1. CsScC2S6 (R-3), on the lattice of CsAlC2S6: r²SCAN mean nearest-neighbor separation 1.960 Å, mean bond length between the Sc site and its 6 nearest neighbours 2.577 Å
2. 4H-SnS₂, +0.75% shear deformation between [11̄00] and [112̄0]: optB88-vdW (remark: without LO-TO splitting) ω_max(Γ) 334 cm⁻¹; vs experimental value: unstrained SnS2 (P-3m1): highest zone-centre phonon 339 cm⁻¹ (single crystal, room-temperature far-infrared reflectivity)
3. rhombohedral BiAlO3 (R3c): PET-OMAD-S (machine-learned potential) G_Hill 74.88 GPa, polycrystalline Young's modulus (Hill) 190.0 GPa, elastic stiffness coefficient c11 296.6 GPa, elastic stiffness coefficient c12 118.9 GPa, elastic stiffness coefficient c13 49.33 GPa, elastic stiffness coefficient c33 230.7 GPa
4. orthorhombic Ca₂NiP (Amm2, orthorhombic): GGA-PBEsol isotropic Poisson ratio (VRH) 0.281, longitudinal sound velocity v_l (polycrystalline) 5.300 km/s, polycrystalline transverse sound velocity 2.926 km/s, Debye temperature from elastic constants 351.5 K